Zr₅TaC₆ in C2/c, monoclinic by r2SCAN → volume 12.7 Å³ per atom
ErNiAl₄Ge₂ in R3̄m, rhombohedral by LDA → volume 17.5 Å³ per atom
GaNbO2 in P-6m2 by r2SCAN → volume 12.2 Å³ per atom
PdH in F-43m by r2SCAN → volume 9.3 Å³ per atom [measured: PdH (Fm-3m): volume = 8.52 Å³/atom (diffraction)]
Li₅AlF₈ in Pmc2₁, orthorhombic by r2SCAN → volume 9.6 Å³ per atom
MgZnO₂ in Cm, monoclinic by r2SCAN → volume 11.8 Å³ per atom
Ta₁₇Se₃S₄ in C2/m, monoclinic by r2SCAN → volume 18.1 Å³ per atom
Cd₇InP₁₆ in P1, triclinic, nonmagnetic calculation by r2SCANh → volume 23.4 Å³ per atom
double perovskite Ba₂DySbO₆ by r2SCAN → volume 15.0 Å³ per atom [measured: volume = 14.98 Å³/atom (diffraction)]
HfW₂C₂ in R3̄m, rhombohedral by r2SCAN → volume 12.3 Å³ per atom
SrRhAsF in P4/nmm, tetragonal by r2SCAN → volume 18.4 Å³ per atom
Bi₃Mo₄Sb₃Te₈ in P3, trigonal by r2SCAN+D4 → volume 31.7 Å³ per atom
WNi₃P₁₂ in R3̄, rhombohedral by r2SCAN → volume 15.6 Å³ per atom
LaOBr in I4/mmm by r2SCAN → volume 27.7 Å³ per atom [measured: LaOBr (P4/nmm): volume = 21.31 Å³/atom (diffraction)]
Mg10Zn5RuF32 in Pmmm by r2SCAN → volume 11.2 Å³ per atom
Ta₃Mo₈N₁₈ in Amm2, orthorhombic by r2SCAN → volume 10.7 Å³ per atom